First-principles data

crystal	symmetry	system	theory	result	experiment
hexagonal TaGe2	P6222	-	PBEsol	bulk elastic modulus 166 GPa	-
monoclinic Zn5MgO6	Cm	-	r2SCAN	density ρ 5.25 g cm⁻³; energy relative to the most stable decomposition products 27 meV/atom; cohesive energy of the solid 4.01 eV/atom	-
LaIr2Ga2	P4/nmm	(103) surface	r2SCAN	WF 4.03 eV	-
La4NiO8	Cmmm	-	r2SCAN+U	elongation of the Wulff shape 1.06; Wulff shape flatness 1.04; percentage of total facet area from the dominant form in the equilibrium morphology 35 %; weighted surface energy of the Wulff shape 0.91 J m-2; formation energy of a 5 nm nanoparticle -2.969 eV/atom; equilibrium crystal shape (ECS) sphericity Ψ 0.93	-
Nb31VGe15B	Cm	-	r2SCAN	formation enthalpy -0.48 eV/atom	-
orthorhombic Th5Si4	Pnma	-	r2SCAN	magnetic moment 0.00 μB/atom	-
monoclinic Al20Ga3Zn18As19S20	Cm	(110)-oriented surface	r2SCAN	surface energy per unit area 0.81 J m-2	-
monoclinic Mg2SbN3	C2/m	-	r2SCAN	shear modulus G 137 GPa; elastic modulus 323 GPa	-
NaSr2SbTe	P4/nmm	-	r2SCAN+rVV10	bulk elastic modulus 33 GPa	-
monoclinic Ir2Fe3	C2/m	-	r2SCAN	formation enthalpy -0.09 eV/atom	-
triclinic VAg2CsSe3S	P1	-	r2SCAN	formation enthalpy -0.77 eV/atom	-
WC-type HfS	-	-	r2SCAN	density ρ 10.21 g cm⁻³; cohesive energy of the solid 6.35 eV/atom; D(EF) 0.057 per eV per atom	-
triclinic VCrAl3SiO12	P-1	-	r2SCAN	calculated bandgap energy 1.53 eV	-
rhombohedral Re5W3Zr4	R-3m	(10-10)-oriented surface	r2SCAN	surface energy per unit area 3.13 J m-2	-
monoclinic ZrLa2CaO6	P21/c	-	r2SCAN	cell volume per atom 14.6 Å3/atom	-
monoclinic NdLaNa2Te4	Cm	-	r2SCAN	shear modulus G 19 GPa; elastic modulus 48 GPa	-
orthorhombic CuK4Cl5	Cmcm	-	r2SCAN	magnetic moment 0.00 μB/atom	-
triclinic N2O7S3F6	P1	-	r2SCAN+rVV10	magnetic moment 0.00 μB/atom	-
cubic AlWRu2	Fm-3m	(110)-oriented surface	r2SCAN	WF 4.89 eV	-
Y2CI2	R-3m	-	HSE06+D3	calculated lowest direct bandgap 1.49 eV; calculated band-gap energy (incl. SOC) 0.75 eV; density ρ 5.77 g cm⁻³; energy relative to the most stable decomposition products -15 meV/atom	-
Cu2Al2Te3S	C2	-	r2SCAN+rVV10	bulk elastic modulus 65 GPa	-
trigonal SnTi9S16	P-3m1	-	r2SCAN	cell volume per atom 20.0 Å3/atom	-
alpha-CaSiN2	-	-	HSE06	calculated lowest direct bandgap 4.86 eV	optical gap 4.16 eV (orthorhombic, powder, diffuse reflection spectrum)
tetragonal SnGe15Si8	P-42m	(001)-oriented surface	r2SCAN	IP 4.88 eV	-
monoclinic Zn15SrSeS15	Pc	-	r2SCANh	formation enthalpy -1.08 eV/atom	-
Ta5SeS2	P4mm	-	r2SCAN+D4	bulk elastic modulus 77 GPa	-
tetragonal Cd4MgSe5	I-4	-	r2SCAN+rVV10	magnetic moment 0.00 μB/atom	-
beta-GaInO3	-	-	the study of doping limits (r2SCAN, against HSE06's band edges)	EC − EF at the n-type doping limit -1.80 eV; p-type pinning energy relative to the VBM 0.82 eV	-
tetragonal In2LiAsTe2	I-4m2	-	r2SCAN+rVV10	formation enthalpy -0.61 eV/atom	-
orthorhombic Mo2ZrO8	-	-	r2SCAN	cell volume per atom 18.1 Å3/atom	volume 17.87 Å³/atom (diffraction)
orthorhombic SiS2	-	-	HSE06+D3	calculated bandgap energy 3.75 eV	-
trigonal Pb4Pt3Pd	P-3m1	(10-10)-oriented surface, slab: large	r2SCAN	Ead of H using r²SCAN -0.36 eV; Ead of S using r²SCAN -0.41 eV; hydrogen adsorption energy minus sulfur adsorption energy with the r2SCAN meta-GGA functional 0.04 eV	-